Simulation summary

[GW (G₀W₀@r2SCAN)] MgAlBO4 (space group Pnma): theoretical band gap = 9.99 eV
[DFT-r2SCAN] Gd5Ni3 (space group P-1), interstitial H: binding energy for single-H insertion = 0.87 eV, relaxation volume of one H interstitial = -4.3 Å^3, change in total magnetic moment of the cell on adding one H atom = -0.87 Bohr magnetons
[r2SCAN+rVV10] PtCa (space group Pm-3m): formation energy with respect to competing phases = 33 meV/atom, density of states at the Fermi energy = 0.24 per eV per atom
[r2SCAN+rVV10] KI (space group P6_3/mmc): volume = 43.4 A^3/atom; vs measured: KI (Fm-3m): volume 43.78 Å³/atom (diffraction)
[r2SCAN+rVV10] AcKSbH (space group P4/nmm): formation energy = -0.77 eV atom⁻¹
[DFT-r2SCAN] Pd4NaCsAs4 (space group Amm2): theoretical density = 6.19 g cm⁻³, formation energy with respect to competing phases = 21 meV/atom, cohesive energy = 3.47 eV atom⁻¹, density of states at the Fermi energy = 0.31 per eV per atom
[r2SCAN+rVV10] Sn5Nb2 (space group P4/mbm): magnetization M = 0.00 μB per atom
[DFT-r2SCAN] Pt2LuSi2 (space group C2/m): formation energy = -1.05 eV atom⁻¹
[VASP (PBEsol)] BP, doped with 10^19.05 cm⁻³ Be, grown at 1100 °C with anion share 0.5: log₁₀ of the hole density in cm⁻³ = 18.97, acceptor energy level = 0.0710 eV, log₁₀ of the solubility C_sol in cm⁻³ = 19.55, solute supersaturation Δμ = -0.211 eV
[DFT-HSE06] InPbF7 (space group P2_1): theoretical band gap = 3.37 eV
[our DFT code (PBEsol)] Si: the Si(001) surface with 1 As, 2 B and 2 H added, structure 00c74e: energy relative to the starting structure = -1.12 eV
[VASP (PBEsol, Makov-Payne)] C defect in Al14Ga32In2N48 (−2% strain): depth of the (+/−) level = -0.513 eV, U value of the defect = 1.10 eV, photoionization energy = 0.621 eV
[r2SCAN+rVV10] chalcopyrite AlCuTe2, (110) surface plane: IP from the functional used for the slab = 4.99 eV, χ (same functional as the slab calculation) = 3.29 eV
[DFT-PBE] Zn3CuTe4 (space group P-43m): magnetization M = 0.00 μB per atom
[r2SCAN+rVV10] Zn3Te2Br2 (space group P-4m2): magnetization M = 0.00 μB per atom
[VASP (PBE)] 30-µm-thick wurtzite BN drift layer doped at 2×10¹⁵ cm⁻³ (remark: an upper limit): log₁₀ of the tunnelling current density J_t at the breakdown voltage = -20 A/cm²